{"formula": "Ga2PAs", "sg": "P3m1", "xc": "DFT-PBEsol", "unit-cell parameter a [Å]": 3.909, "c-axis lattice parameter [Å]": 19.36}
{"formula": "ThSiO4", "sg": "I41/amd", "case": "Y substituting for Th, 1 in 8", "xc": "MACE-MPA-0+D3(BJ) (machine-learned potential)", "energy of substitution [eV]": 2.55}
{"formula": "InGa₅As₂Sb₄", "sg": "P1, #1", "case": "neutral As antisite on the Sb site (site 1 of 4), 24-atom cell, from the pure elements", "xc": "DFT-PBE", "remark": "doubtful", "E_form [eV]": -0.26}
{"formula": "TlSe-type thallium indium sulfide", "case": "(100) slab, 15.5 Å film", "xc": "HSE06@PBE", "ionization potential [eV]": 6.33}
{"formula": "HfSn2SiO8", "sg": "P-1", "xc": "DFT-PBE", "remark": "doubtful", "direction-averaged hole mass mh (harmonic mean) [m0]": 2.358}
{"formula": "InGa₂PAs₂", "sg": "P3m1, #156", "case": "In-site Pb, 1 in 4", "xc": "AM05", "remark": "doubtful: it includes the strain energy of another functional's geometry", "energy of substitution [eV]": 1.35}
{"formula": "scandium orthoaluminate perovskite", "experiment": "volume 9.30 Å³/atom (283 K, diffraction)", "xc": "rigid-ion Morse (force field)", "volume per atom [Å3/atom]": 9.5}
{"formula": "Pb3SO6", "sg": "P21/m", "case": "sheet, 1 layer", "xc": "DFT-r2SCAN", "ionization potential [eV]": 6.23}
{"formula": "Zr₂CN", "sg": "R3̄m, #166", "case": "(112̄0) slab, 8.2 Å film", "xc": "MACE-MPA-0 (machine-learned potential)", "surface energy per unit area [J/m2]": 2.87}
{"formula": "TiHfCN", "sg": "P4/mmm, #123", "case": "under -1% of biaxial strain in the (001) plane (on the ordered crystal's own axes)", "xc": "LAK", "density of states within about 0.4 eV of the Fermi energy [states/eV per atom]": 0.247}
{"formula": "TiNi3-type ThPd₃", "sg": "P6₃/mmc, #194", "case": "neutral H at an interstitial site, 32-atom cell", "xc": "optB86b-vdW", "density of states within about 0.4 eV of the Fermi energy [states/eV per atom]": 0.230}
{"formula": "indium(III) arsenide (InAs)", "case": "(110) surface slab, about 9 Å thick, with Sb for the outermost As", "xc": "HSEsol", "calculated bandgap [eV]": 1.24}
{"formula": "CaCl2", "sg": "R-3m", "case": "sheet, 2 layers", "experiment": "bulk CaCl2 (Pnnm): band gap 10.5 eV (single crystal, XPS and quantum yield)", "xc": "rev-vdW-DF2", "calculated bandgap [eV]": 5.45}
{"formula": "Ag₄WO₄", "sg": "I4/mmm, #139", "case": "(001) slab, 9.7 Å film", "xc": "DFT-PBE", "calculated Eg^dir [eV]": 1.467}
{"formula": "SnGeS2", "sg": "Pmc21", "case": "sheet, 3 layers", "xc": "rev-vdW-DF2", "nearest-neighbor distance averaged over all atoms [Å]": 2.507, "z_max − z_min of the atomic positions [Å]": 13.69, "mean interlayer spacing ⟨d⟩ [Å]": 5.453}
{"formula": "cinnabar cadmium(II) telluride", "case": "Te-site Sb, 1 in 12", "xc": "PBE+D3(BJ)", "calculated energy gap between occupied and unoccupied states [eV]": 0.000}